Computed values

Compound; Space group; System; Functional; Remark; Result; experiment
L12-ordered Fe3Pd; -; -; DFT-PBE; doubtful; mean Fermi velocity ⟨v_F⟩ 2.975 10⁵ m/s; -
tetragonal lead indium tantalate; P4/mmm; -; r2SCAN+rVV10; -; wavenumber of the lowest-lying optical phonon at the Brillouin zone centre (negative if imaginary) -167.0 cm-1; -
orthorhombic antimony selenide iodide; Pnma; -; r2SCAN+D3(BJ); -; calculated minimum direct band gap 1.648 eV; -
hexagonal zirconium(IV) silicate; P63mc; -; MACE-MPA-0 (machine-learned potential); without LO-TO splitting; top zone-centre optical mode 980 cm-1; ZrSiO4 (zircon, tetragonal, I41/amd): highest zone-centre phonon 1008 cm⁻¹ (Raman spectroscopy)
monoclinic HfNbGe2Si2; C2; -; DFT-PBE; -; mean Nb-site bond distance (CN = 10) 2.817 Å; -
monoclinic Ge2ZrTiO8; P2; +1.5% biaxial strain in the (001) plane, other dimensions held; DFT-r2SCAN; doubtful; reciprocal of the direction-averaged inverse hole effective mass 3.035 m_e; -
rhombohedral In4PAs2Sb; R3m; -; DFT-PBEsol; -; cell volume per atom 29.1 A^3/atom; -
trigonal TaMoS3Se; P3m1; -; PBE+D3(BJ); -; ΔH_f -0.98 eV/atom; -
2H-aluminum monophosphide; -; +2% biaxial strain in the (0001) plane, other dimensions held; HSE06@PBE; -; calculated band gap E_g 2.62 eV; unstrained AlP (phase not stated): band gap 2.45 eV (approximate)
PtPd2NiSi4; P4mm; -; PW91; -; calculated band gap E_g 0.00 eV; -
tetragonal Na2TaNbO6; P4/mmm; -; r2SCAN+rVV10; doubtful; electron effective mass m* 0.43 m_e; -
MgTaHg6; P-6m2; -; PET-OMat-S (machine-learned potential); -; wavenumber of the lowest-lying optical phonon at the Brillouin zone centre (negative if imaginary) -30.10 cm-1; -
WS2; P63/mmc; +2% biaxial strain in the (0001) plane; r2SCAN+D3(BJ)-ATM; without LO-TO splitting; top zone-centre optical mode 432 cm-1; unstrained WS2 (P63/mmc): highest zone-centre phonon 438.3 cm⁻¹ (powder, 300 K, infrared reflectance)
hexagonal diiron silicide; P63/mmc; -; DFT (LDA); -; highest spin magnetic moment among all atomic sites 1.678 Bohr magnetons; -
monoclinic MnMoGe2; P21; -; WC; -; calculated band gap E_g 0.00 eV; -
C14 YOs2; P63/mmc; -; DFT (LDA); -; cell volume per atom 17.3 A^3/atom; -
monoclinic ordered TiSi0.75Ge0.25; P2/m; -; DFT-PBEsol; -; density of states N(E) averaged over approximately E_F ± 0.2 eV 0.518 states/eV per atom; -
hexagonal Ru2Ni2GeSi; P-6m2; -; DFT-PBEsol; -; calculated band gap E_g 0.00 eV; -
trigonal W3MoS2Se6; P3m1; +1.2% uniaxial strain along [11-20]; PBE+D3(BJ); -; "lattice parameter a 3.248 Å; lattice parameter c 25.14 Å; theoretical density 8.508 g/cm³; average nearest-neighbor distance ⟨d_NN⟩ 2.488 Å; minimum first-shell distance around Mo 2.516 Å; largest Mo–ligand distance in the first coordination shell 2.526 Å"; -
monoclinic GeSiN2O; Cm; -1.2% biaxial strain in the (001) plane; AM05; -; cell volume per atom 12.8 A^3/atom; -
orthorhombic Hg2Zn3S4Se; Imm2; +3% shear strain between [100] and [010]; DFT-PBEsol; -; electron effective mass m* 0.07 m_e; -
hexagonal perovskite rubidium nickel trichloride; -; -3% biaxial strain in the (0001) plane; DFT-PBE; -; "highest spin magnetic moment among all atomic sites 1.484 Bohr magnetons; strain energy per atom 6.660 meV/atom; average in-plane normal stress (+ tensile, − compressive) -1.340 GPa"; unstrained RbNiCl3 (hexagonal, P63/mmc): ordered moment 1.5 μB (for Ni, 4.2 K)
Ti2AgIn; P4mm; -; DFT (LDA); -; cell volume per atom 17.0 A^3/atom; -
orthorhombic GeBi2SeTe3; Imm2; -; AM05; doubtful: it includes the strain energy of another functional's geometry; ΔH_f -0.08 eV/atom; -
tetragonal TaNbO5; I4mm; -; DFT-HSE06; -; calculated band gap E_g 2.65 eV; -
orthorhombic germanium(II) sulfide; Pnma; +2.4% biaxial strain in the (100) plane; DFT (LDA); without LO-TO splitting; top zone-centre optical mode 313 cm-1; -
monoclinic ordered Hf0.25Ti0.75Si; Pm; -; MS2; doubtful: it includes the strain energy of another functional's geometry; ΔH_f -0.68 eV/atom; -
RuCo3GeSi3; R3; -; DFT (LDA); -; net spin moment 0.08 μB per atom; -
BiF3; Pnma; -; PBE+D3(BJ); -; cell volume per atom 13.5 A^3/atom; BiF3 (Fm-3m): volume 12.10 Å³/atom (295 K, diffraction)
monoclinic HfTi2SnS8; C2/m; -; DFT-PBE; -; cell volume per atom 22.1 A^3/atom; -
trigonal WMoSe2Te2; P3m1; -; optB88-vdW; -; ΔH_f -0.30 eV/atom; -
lead monoselenide; -; nanosheet, +2% biaxial strain in its plane; LAK; -; reciprocal of the direction-averaged inverse hole effective mass 0.167 m_e; -